First-principles data

r²SCAN gives IrSi [P2$_1$3] a volume of 13.2 Å³ per atom. In experiments on IrSi (Pnma), the volume is 13.99 Å³/atom (diffraction). HSE06+D3 predicts that MgCdSe$_2$ [P-4m2] has a volume of 26.4 Å³ per atom. r²SCAN predicts that RbGa4O(OH)3F8 [P1] has a volume of 13.1 Å³ per atom. r²SCAN predicts that Pb$_2$PoO$_6$ [P-31m] has a volume of 14.3 Å³ per atom. r²SCAN predicts that ZnGa$_2$GeP$_4$ [I-42m] has a volume of 20.1 Å³ per atom. r2SCAN+U gives CuMg$_4$O$_5$ [C2] a volume of 9.4 Å³ per atom. r²SCAN predicts that NaCaOF [P4/mmm] has a volume of 13.1 Å³ per atom. r²SCAN predicts that MnCo$_3$Al$_2$ [P4/mmm] has a volume of 11.5 Å³ per atom.